Calculated properties

Task: estimate the LDA result for the (100) surface of HInO2 in Pmn21 (6.5 Å film).
Answer: calculated lowest direct bandgap 1.941 eV
In experiments on HInO2 (Pmn21), the optical gap is 3.7 eV (at an unstated temperature, by diffuse reflectance, on a powder).

Task: estimate the HSE06@PBE result for the (001) face of silicon (Si) (slab thickness 8.2 Å, H-passivated).
Answer: calculated lowest direct bandgap 2.145 eV
Experimentally, bulk Si (Fd-3m) has a smallest direct gap of 3.48 eV.

Task: estimate the HSE06@PBE result for the (010) surface of GeSnO4 in Cmmm (13.3 Å film).
Answer: calculated lowest direct bandgap 2.714 eV

Task: estimate the RPBE+D3(BJ) result for an atomically thin sheet of antimony triselenide (Sb2Se3) in Pnma (layer count 2).
Answer: calculated lowest direct bandgap 0.914 eV
Experiment gives bulk Sb2Se3 (orthorhombic, Pnma) a smallest direct gap of 1.17 eV (298 K).

Q: What does revTPSS give for the (11-20) surface of InGaAlAs3 in P3m1 (6.2 Å film)?
A: The calculated lowest direct bandgap is 0.613 eV.

Q: What does revPBE+D3(BJ) give for quartz (silica) in P3_221?
A: The calculated lowest direct bandgap is 7.185 eV.
When SiO2 (P42/mnm) is measured, the optical gap is 8.75 eV (single crystal, 290 K, optical absorption threshold).

Q: What does PBE give for wurtzite indium antimonide(10-10) surface (d_slab = 12.0 Å)?
A: The calculated lowest direct bandgap is 0.668 eV.
In the lab, bulk InSb (ZnS type, F-43m) shows a band gap of 0.17 eV (298 K).

Task: estimate the HSE06@PBE result for the (001) face of tantala (Ta2O5) in C2/m (d_slab = 10.3 Å).
Answer: calculated lowest direct bandgap 4.121 eV
Experiment gives bulk Ta2O5 (Amm2) a band gap of 4.0 eV (powder, diffuse reflectance).